PtNiSi2 (P4mm), (110) surface, 4.6 Å film
functional: r2SCAN
computed bandgap energy: 0.00 eV

orthorhombic ordered Cd0.5Hg0.5Te (100) (Pmn21), 4.6 Å thick film
functional: PBEsol+D3
computed bandgap energy: 2.30 eV

Sn5S7Se3 (Cm), sheet, 2 layers
functional: PBE+D3(BJ)
computed bandgap energy: 0.95 eV
lab value: bulk Sn5S7Se3 (alloy, P-3m1): band gap 1.8 eV (indirect absorption edge at 5-300 K)

trigonal MgZn5O6 (10-10) (P31m), 9.9 Å thick film
functional: HSE06@PBE
computed bandgap energy: 3.21 eV

SnO2 (P63mc), sheet, 2 layers
functional: HSE06@PBE
computed bandgap energy: 3.95 eV
lab value: SnO2 (P42/mnm): band gap 3.6 eV (n-type)

triclinic Nb3Se2S4 (P1)
functional: PBE
computed bandgap energy: 0.00 eV

ZnS2 (Pa-3), (001) surface, 12.0 Å film
functional: LDA
computed bandgap energy: 1.20 eV
lab value: bulk ZnS2 (Pa-3): band gap 2.7 eV

hexagonal tungsten dioxide (P63/mmc), atomically thin sheet, N = 4 layers
functional: GLLB-SC
computed bandgap energy: 1.77 eV

rhombohedral Li2AgGe (10-11) (R-3m), 7.7 Å thick film
functional: rev-vdW-DF2
computed bandgap energy: 0.00 eV

Ruddlesden–Popper KLaTiO4 (100), 3.8 Å thick film
functional: HSE06
computed bandgap energy: 4.90 eV
lab value: bulk KLaTiO4 (P4/nmm): band gap 4.09 eV (powder)

ordered Mg0.8Zn0.2O, thin (100)-oriented layer, ~9 Å thick ({211} of the parent cubic lattice), outermost Mg replaced by Sn
functional: HSE06@PBE
computed bandgap energy: 2.29 eV

beta-silicon nitride (0001) (P63/m), 7.3 Å thick film
functional: HSE06@PBE
computed bandgap energy: 3.30 eV
lab value: bulk Si3N4 (amorphous): band gap 4.8 eV (photoelectron spectroscopy)